Computed values

Sn3S2Se4 [R3, rhombohedral] (pressure: 2 GPa) was studied in HSE06@PBE, where its calculated lowest direct bandgap equals 1.403 eV.

Within PBE+D3(BJ), Li4AsH [I4_1/a, tetragonal] is found to have a calculated lowest direct bandgap of 1.305 eV.

Within optB88-vdW, lanthanum silver vanadium oxide (LaAgV2O6) [P4/mmm, tetragonal] (pressure: 8 GPa) is found to have a magnetization M of 0.12 Bohr magnetons per atom.

zirconium molybdenum nitride (ZrMoN2) [R-3m, rhombohedral] was studied in LDA, where its average DOS within approximately ±0.2 eV of the Fermi level equals 0.556 states/eV per atom and its average Fermi velocity equals 4.734 10⁵ m/s.

LuAl3O6 [R3] was studied in MACE-MPA-0 (machine-learned potential) (remark: without LO-TO splitting), where its maximum zone-center phonon frequency (no LO-TO splitting) equals 713 cm-1.

ZrMo2O8 (zirconium(IV) molybdate) [P-3m1, trigonal] ((0001) plane strained biaxially by +0.75%) was studied in PBE+D3(BJ), where its ΔE vs. the undeformed cell equals 0.753 meV/atom and its average in-plane stress (tensile positive) equals 0.737 GPa.

In4Al2P5Sb [Cm] was studied in r2SCAN0, where its calculated lowest direct bandgap equals 1.753 eV.

cubic calcium titanium trioxide (pressure: 8 GPa) was studied in BLYP, where its wavenumber of the lowest-lying optical phonon at the Brillouin zone centre (negative if imaginary) equals -104.6 cm-1.

half-Heusler MnPtSn [F-43m] (at 3 GPa) was studied in GGA-PBEsol (remark: without LO-TO splitting), where its maximum zone-center phonon frequency (no LO-TO splitting) equals 190 cm-1.

TiSiN2O [P2_1, monoclinic] ((001) plane strained biaxially by +3%) was studied in r²SCAN, where its longest center-to-vertex distance in the Si coordination polyhedron equals 1.752 Å and its lattice strain perpendicular to the (001) planes equals -2.959 %.

Within GGA-PBE, RbSe4I [F-43m] is found to have a ΔE_f of 0.13 eV per atom.

Within GGA-PBEsol, FePtNi [Imm2] (on the lattice of FeCoNi) is found to have an average nearest-neighbor distance of 2.442 Å and a mean Pt-site bond distance (CN = 12) of 2.476 Å.

Within r²SCAN, the Ac-Zn-Pb compound Ac2ZnPb [Fm-3m, cubic] is found to have an average DOS within approximately ±0.2 eV of the Fermi level of 0.853 states/eV per atom, an average Fermi velocity of 4.060 10⁵ m/s, a G_VRH of 17.04 GPa, a Young's modulus (Voigt–Reuss–Hill average) of 45.33 GPa, an elastic stiffness constant C11 of 58.49 GPa and an elastic stiffness constant C12 of 37.59 GPa.

Co3TeO6 [R3] was studied in GGA-PBEsol (remark: not the ground state), where its magnetization M equals 0.90 Bohr magnetons per atom.

As measured, GeO2 (P42/mnm) has a band gap of 4.68 eV (rutile, 10 K, optical absorption). Within LAK, argutite (germanium(IV) oxide) is found to have a calculated E_gap of 2.37 eV.

zinc-blende GaSb [F-43m] (+3% biaxial strain in the (001) plane) was studied in GGA-PBE, where its ΔE vs. the undeformed cell equals 11.78 meV/atom and its average in-plane stress (tensile positive) equals 2.015 GPa.

Within GGA-PBEsol, ruthenium iridium nickel silicide (RuIr3Ni2Si3) [P3m1, trigonal] is found to have an average DOS within approximately ±0.2 eV of the Fermi level of 0.677 states/eV per atom.

MnS (manganous sulfide) [Cmc2_1, orthorhombic] was studied in LAK, where its calculated E_gap equals 2.67 eV.

Within SevenNet-0+D3(BJ) (machine-learned potential), PbGeO3 (lead metagermanate) [Pm-3m, cubic] (+1% [001] uniaxial strain) is found to have a ΔE vs. the undeformed cell of 0.573 meV/atom and an axial stress under uniaxial loading (tensile positive) of 1.574 GPa.

Within r²SCAN, sc arsenic is found to have an average DOS within approximately ±0.2 eV of the Fermi level of 0.399 states/eV per atom.

Within GGA-PBE, gallium yttrium nitride (GaYN2) [P3m1, trigonal] is found to have a mean atomic volume of 15.1 Å³ per atom.

Within PET-OMat-S (machine-learned potential), RuCoAl2 [P4/mmm] is found to have a mean atomic volume of 12.7 Å³ per atom.

Ba3SrO2I4 [Cm, monoclinic] (-1.2% [010] uniaxial strain) was studied in GGA-PBE, where its longest center-to-vertex distance in the O coordination polyhedron equals 2.555 Å and its average Poisson strain equals 0.455 %.

Within PBE+D3(BJ), CaF2 (calcium difluoride) [Pmc2_1, orthorhombic] (remark: doubtful: it includes the strain energy of another functional's geometry) is found to have a ΔE (vs. Pnma phase) of 150.2 meV/atom.

the Lu-Ga-Sn compound LuGaSn [Imma, orthorhombic] was studied in GGA-PBE, where its mean atomic volume equals 23.2 Å³ per atom.

lithium barium tantalum oxide (Li2BaTa2O7) [I4/mmm, tetragonal] (-1.5% [110] uniaxial strain) was studied in GGA-PBEsol, where its calculated lowest direct bandgap equals 2.468 eV.

Measurements on SnSe2 (P-3m1) find a volume of 25.73 Å³/atom (diffraction). 1T-stannic selenide was studied in r2SCAN+rVV10, where its mean atomic volume equals 26.4 Å³ per atom.

W3MoS6Se2 [Imm2, orthorhombic] ((010) plane strained biaxially by -1%) was studied in PBE+D3(BJ), where its unit-cell edge length a equals 3.152 Å, its unit cell dimension b equals 24.75 Å, its unit-cell parameter c equals 5.453 Å, its ρ equals 7.788 g cm⁻³, its average nearest-neighbor distance equals 2.420 Å and its shortest S nearest-neighbour distance equals 2.394 Å.

Measurements on PtAl2 (Fm-3m) find a volume of 17.20 Å³/atom (diffraction). Within r²SCAN, CaF2-type platinum dialuminide is found to have a mean atomic volume of 17.2 Å³ per atom.

Within r²SCAN, Zn2SnSiO6 [R3] (-1.2% biaxial strain in the (0001) plane) (remark: doubtful) is found to have a hole effective mass (harmonic mean over directions) of 1.917 mₑ.

Within GGA-PBE, tin cadmium sulfide (SnCd2S3) [I4/mmm, tetragonal] (remark: doubtful) is found to have an average DOS within approximately ±0.2 eV of the Fermi level of 0.127 states/eV per atom.

Within optB88-vdW, the Co-Pt-Al compound CoPtAl2 [Fm-3m, cubic] is found to have a mean atomic volume of 13.3 Å³ per atom.